| Compound | Symmetry | Case | Functional | Remark | ΔH_f [eV per atom] | experimental value |
|---|---|---|---|---|---|---|
| Ag3CuNi2Sn2 | Pm | - | LDA | doubtful: it includes the strain energy of another functional's geometry | 0.1 | - |
| monoclinic MgAgAsS3 | Cc, no. 9 | - | PBE | - | -0.5 | - |
| rock-salt NaBr | Fm-3m | - | PBE | - | -1.7 | formation enthalpy -361 kJ/mol (compiled standard enthalpy) |
| SbNbO4 | Cmmm | - | PBE | doubtful: it includes the strain energy of another functional's geometry | -1.9 | - |
| tetragonal SnHgS2 | P4/mmm, no. 123 | - | PBEsol | - | -0.3 | - |
| tetragonal In2Au | I4/mmm, no. 139 | - | SevenNet-0 (machine-learned potential) | - | -0.1 | In2Au (Fm-3m): formation enthalpy -18 kcal/mol (298.15 K) |
| AlGa3N2Sb2 | Cm | - | r²SCAN+rVV10 | doubtful: it includes the strain energy of another functional's geometry | -0.1 | - |
| hexagonal InAg2 | P6_3/mmc, no. 194 | - | PBEsol | - | 0.0 | - |
| cubic GaFe3B | Pm-3m, no. 221 | spins ferromagnetic | SCAN | doubtful: it includes the strain energy of another functional's geometry | 0.0 | - |
| orthorhombic Mo2VHfN4 | Pmm2, no. 25 | - | SevenNet-0 (machine-learned potential) | - | -0.8 | - |
| monoclinic WZr2HfC4 | Cm, no. 8 | - | TPSS | doubtful: it includes the strain energy of another functional's geometry | -0.8 | - |
| orthorhombic NbTi2CN2 | Immm, no. 71 | - | PBE | doubtful: it includes the strain energy of another functional's geometry | -1.3 | - |